Simulation summary

crystal; space group; theory; remark; result; observed
cubic IrSbTe; P2₁3; GGA-PBEsol; -; "ν_VRH 0.248; polycrystalline longitudinal sound velocity 4.763 km/s; shear sound speed (polycrystalline) 2.757 km/s; Debye temperature from elastic constants 325.7 K"; -
hexagonal Zr₂TiMnAl₃; P6mm; SevenNet-l3i5 (machine-learned potential); -; "ν_VRH 0.315; polycrystalline longitudinal sound velocity 6.221 km/s; shear sound speed (polycrystalline) 3.230 km/s; Debye temperature from elastic constants 412.4 K"; -
cubic MgY₃S; Pm3̄m; GGA-PBEsol; -; "ν_VRH 0.241; polycrystalline longitudinal sound velocity 5.445 km/s; shear sound speed (polycrystalline) 3.181 km/s; Debye temperature from elastic constants 347.1 K"; -
cubic ZrS₂; Fd3̄m; r²SCAN; -; "ν_VRH 0.224; polycrystalline longitudinal sound velocity 4.840 km/s; shear sound speed (polycrystalline) 2.886 km/s; Debye temperature from elastic constants 330.5 K"; -
Hf2CS; R-3m; GGA-PBEsol; -; "ν_VRH 0.251; polycrystalline longitudinal sound velocity 5.300 km/s; shear sound speed (polycrystalline) 3.058 km/s; Debye temperature from elastic constants 412.9 K"; -
cubic ZrPtNi₄; F4̄3m; N12; -; "ν_VRH 0.318; polycrystalline longitudinal sound velocity 5.342 km/s; shear sound speed (polycrystalline) 2.758 km/s; Debye temperature from elastic constants 395.4 K"; -
orthorhombic La₂RhC; Immm; GGA-PBEsol; -; "ν_VRH 0.316; polycrystalline longitudinal sound velocity 3.456 km/s; shear sound speed (polycrystalline) 1.794 km/s; Debye temperature from elastic constants 203.5 K"; -
half-Heusler TiCoAs; -; r²SCAN; -; "ν_VRH 0.264; polycrystalline longitudinal sound velocity 6.673 km/s; shear sound speed (polycrystalline) 3.780 km/s; Debye temperature from elastic constants 514.6 K"; -
cubic Sc₃CSn; Pm3̄m; PET-OMAD-S (machine-learned potential); -; "ν_VRH 0.183; polycrystalline longitudinal sound velocity 6.600 km/s; shear sound speed (polycrystalline) 4.111 km/s; Debye temperature from elastic constants 514.9 K"; -
orthorhombic HfZrAl₂; Amm2; GGA-PBEsol; -; "ν_VRH 0.241; polycrystalline longitudinal sound velocity 5.514 km/s; shear sound speed (polycrystalline) 3.221 km/s; Debye temperature from elastic constants 399.6 K"; -
Sr3SiO5; P-43m; GGA-PBEsol; -; "ν_VRH 0.307; polycrystalline longitudinal sound velocity 5.875 km/s; shear sound speed (polycrystalline) 3.103 km/s; Debye temperature from elastic constants 413.0 K"; -
cubic TiNbF₆; Fm3̄m; GGA-PBEsol; -; ν_VRH 0.357; -
cubic NaKTe; F4̄3m; GGA-PBEsol; -; "ν_VRH 0.329; polycrystalline longitudinal sound velocity 3.046 km/s; shear sound speed (polycrystalline) 1.539 km/s; Debye temperature from elastic constants 152.3 K"; -
cubic Sc₆Al₂NO; Fm3̄m; HSEsol; -; "ν_VRH 0.188; polycrystalline longitudinal sound velocity 8.261 km/s; shear sound speed (polycrystalline) 5.119 km/s; Debye temperature from elastic constants 660.9 K"; -
cubic NiLi₇; Fm3̄m; GGA-PBEsol; -; ν_VRH 0.323; -
orthorhombic Mn₃WB₈; Fmmm; GGA-PBEsol; -; "ν_VRH 0.253; polycrystalline longitudinal sound velocity 8.088 km/s; shear sound speed (polycrystalline) 4.648 km/s; Debye temperature from elastic constants 775.0 K"; -
cubic Ta₃W₅; Im3̄m; GGA-PBEsol; -; "ν_VRH 0.317; polycrystalline longitudinal sound velocity 4.843 km/s; shear sound speed (polycrystalline) 2.506 km/s; Debye temperature from elastic constants 329.6 K"; -
antifluorite K2Se; Fm-3m; PET-OMAD-S (machine-learned potential); -; "ν_VRH 0.292; polycrystalline longitudinal sound velocity 3.336 km/s; shear sound speed (polycrystalline) 1.807 km/s; Debye temperature from elastic constants 180.6 K"; -
NaCl-type CaSe; -; LDA; -; "ν_VRH 0.231; polycrystalline longitudinal sound velocity 5.149 km/s; shear sound speed (polycrystalline) 3.047 km/s; Debye temperature from elastic constants 346.4 K"; -
Lu3ZrO; Pm-3m; r²SCAN; -; "ν_VRH 0.311; polycrystalline longitudinal sound velocity 3.651 km/s; shear sound speed (polycrystalline) 1.912 km/s; Debye temperature from elastic constants 230.4 K"; -
Mg3GaN; Pm-3m; r²SCAN; -; "ν_VRH 0.210; polycrystalline longitudinal sound velocity 6.902 km/s; shear sound speed (polycrystalline) 4.180 km/s; Debye temperature from elastic constants 553.0 K"; -
cubic La₃AlC; Pm3̄m; GGA-PBEsol; -; "ν_VRH 0.253; polycrystalline longitudinal sound velocity 4.369 km/s; shear sound speed (polycrystalline) 2.514 km/s; Debye temperature from elastic constants 276.9 K"; -
La3GaO; Pm-3m; GGA-PBEsol; -; "ν_VRH 0.280; polycrystalline longitudinal sound velocity 4.292 km/s; shear sound speed (polycrystalline) 2.374 km/s; Debye temperature from elastic constants 272.5 K"; -
RhAl3; Pm-3n; SOGGA11; -; "ν_VRH 0.240; polycrystalline longitudinal sound velocity 6.705 km/s; shear sound speed (polycrystalline) 3.922 km/s; Debye temperature from elastic constants 526.4 K"; -
cubic Ru; Fm3̄m; PET-OMAD-S (machine-learned potential); -; "ν_VRH 0.241; polycrystalline longitudinal sound velocity 6.913 km/s; shear sound speed (polycrystalline) 4.038 km/s; Debye temperature from elastic constants 561.8 K"; "Ru (P63/mmc): Poisson's ratio 0.245 (single crystal, Hill average of measured single-crystal constants); Ru (hcp, P63/mmc): longitudinal speed of sound 6530 m/s, or 6.53 km/s (293 K), transverse speed of sound 3.74 km/s; Ru (hexagonal, P63/mmc): Debye temperature 600 K"
cubic Ca₂PdRh; Fm3̄m; HSE06; -; "ν_VRH 0.340; polycrystalline longitudinal sound velocity 4.072 km/s; shear sound speed (polycrystalline) 2.007 km/s; Debye temperature from elastic constants 244.4 K"; -
cubic Ba₂ScSnO₆; Fm3̄m; LDA; -; "ν_VRH 0.286; polycrystalline longitudinal sound velocity 6.253 km/s; shear sound speed (polycrystalline) 3.424 km/s; Debye temperature from elastic constants 474.4 K"; -
Co4MnFe3; Im-3m; GGA-PBEsol; -; "ν_VRH 0.275; polycrystalline longitudinal sound velocity 6.554 km/s; shear sound speed (polycrystalline) 3.651 km/s; Debye temperature from elastic constants 542.8 K"; -
half-Heusler ScPtSb; -; PET-OMAD-S (machine-learned potential); -; "ν_VRH 0.292; polycrystalline longitudinal sound velocity 4.356 km/s; shear sound speed (polycrystalline) 2.361 km/s; Debye temperature from elastic constants 284.5 K"; -
KTlGeCl6; F-43m; LDA+SOC; -; "ν_VRH 0.287; polycrystalline longitudinal sound velocity 3.204 km/s; shear sound speed (polycrystalline) 1.750 km/s; Debye temperature from elastic constants 203.9 K"; -
L12 ScAl₃; Pm3̄m; PET-OMAD-S (machine-learned potential); -; "ν_VRH 0.200; polycrystalline longitudinal sound velocity 7.310 km/s; shear sound speed (polycrystalline) 4.476 km/s; Debye temperature from elastic constants 573.8 K"; Poisson's ratio 0.201
Fr2MoCuI6; Fm-3m; GGA-PBEsol; not the ground state; "ν_VRH 0.367; polycrystalline longitudinal sound velocity 2.493 km/s; shear sound speed (polycrystalline) 1.141 km/s; Debye temperature from elastic constants 116.2 K"; -